First-principles data

Within DFT-r2SCAN, AgInCl4 in #82 (under 3 GPa pressure) is found to have a ΔV/V_0 of -17.01 %.

RbPtO6I in #149 was studied in MACE-MPA-0 (machine-learned potential), where its G_VRH equals 20.34 GPa, its Hill-averaged Young's modulus equals 52.95 GPa, its elastic stiffness constant C11 equals 118.2 GPa, its elastic stiffness constant C12 equals 48.24 GPa, its elastic stiffness constant C13 equals 25.62 GPa and its elastic stiffness constant C33 equals 38.70 GPa.

PbS (lead monosulfide) in #11 (under 1.5 GPa pressure) was studied in SOGGA (remark: doubtful), where its average ε_∞ equals 11.09 and its static refractive index n(0) averaged over directions equals 3.330. In the lab, PbS (Fm-3m) at ambient pressure shows a refractive index of 4.24 (at 1900 nm). In the lab, PbS (cubic, Fm-3m) at ambient pressure shows an electronic permittivity of 17.2.

Y4SiSeS2 in #10 was studied in DFT-r2SCAN, where its volume equals 23 Å³ per atom.

M-type LuTaO4 in C2/c was studied in PET-OMAD-S (machine-learned potential), where its K_0 equals 138 GPa.

Cd4Mg2Se5Te in Cm was studied in DFT-HSE06, where its mean Mg–neighbor distance (4 nearest neighbors) equals 2.652 Å.

LaInCN2O2 in P3m1 was studied in SevenNet-l3i5 (machine-learned potential), where its formation energy equals -1.4 eV atom⁻¹.

Within DD-r2SCANH+SOC, TaPO5 in #129 (lattice fixed to that of TaSbO5) is found to have a calculated energy gap of 5.4 eV.

Within DFT-HSE06, Ba2SrLa3Ca6 in I4mm (+1.5% biaxial strain in the (110) plane) is found to have a volume of 48 Å³ per atom.

Ga4AlSb5 in #44 was studied in DFT-HSE06, where its formation energy equals -0.3 eV atom⁻¹.

ReMoS3Te in #156 was studied in r2SCAN+D3(BJ), where its unit cell dimension a equals 3.199 Å, its lattice parameter c equals 12.96 Å, its D_calc equals 7.317 g/cm^3, its mean NN distance equals 2.450 Å, its min. Re–1NN distance equals 2.347 Å and its longest center-to-vertex distance in the Re coordination polyhedron equals 2.347 Å.

Within DFT-HSE06, RhSn2 in I4/mcm (+3% biaxial strain in the (110) plane, other dimensions held) is found to have a calculated energy gap of 0.0 eV. In the lab, unstrained RhSn2 (C16, I4/mcm) shows a band gap of 0 eV (a metal, no gap).

Within LDA (VWN), zinc blende nickel mononitride (lattice fixed to that of MnN) is found to have a DOS within ~0.2 eV of E_F of 0.861 states/eV per atom, an average electron speed at the Fermi level of 5.013 10⁵ m/s and a maximum spin magnetic moment on a single atom of 0.000 Bohr magnetons.

Within PBEsol+DMFT, HfNbCSb in #186 is found to have a largest persistent d-electron local moment in the paramagnet of 0.086 Bohr magnetons, a highest instantaneous on-site magnetic moment of the d electrons of 1.702 Bohr magnetons and a quasi-particle mass in units of the bare band mass of 1.042.

FeGaO3 (gallium iron oxide) in #194 was studied in DFT-r2SCAN (remark: not the ground state), where its magnetic moment equals 1.0 Bohr magnetons per atom. As measured, FeGaO3 (orthorhombic Pc2_1n, Pna21) has a saturation moment per atom of 0.09 μB (ceramic, 5 K, vibrating sample magnetometry).

Within SevenNet-0+D3(BJ) (machine-learned potential), Tl2O2ClBr in #25 is found to have a volume of 23 Å³ per atom.

Within DFT-HSE06, ScAlTa2O8 in #44 is found to have a calculated energy gap of 4.5 eV.

Within DFT (LDA), HfSi2C3 in #25 is found to have a calculated energy gap of 0.2 eV.

Sc2InAlN4 in #65 (-3% biaxial strain parallel to (100)) was studied in TASK, where its calculated energy gap equals 1.5 eV.

Within DFT-HSE06, K2HgSiS4 in #121 is found to have a calculated energy gap of 2.0 eV.

SiSn in #15 was studied in DFT-r2SCAN, where its maximum phonon frequency at Γ (simulation cell) equals 473.1 cm^-1.

Li2HfWO6 in #148 was studied in PET-OMAD-S (machine-learned potential), where its G_VRH equals 85.07 GPa, its Hill-averaged Young's modulus equals 211.4 GPa, its elastic stiffness constant C11 equals 247.8 GPa, its elastic stiffness constant C12 equals 52.42 GPa, its elastic stiffness constant C13 equals 98.21 GPa and its elastic stiffness constant C33 equals 242.6 GPa.

V4WC4 in #87 was studied in SG4, where its formation energy equals -0.5 eV atom⁻¹.

Within DFT-PBEsol, Sr2Ag2AsPO8 in #38 (uniaxially strained by -1% along [010]) is found to have a volume of 14 Å³ per atom.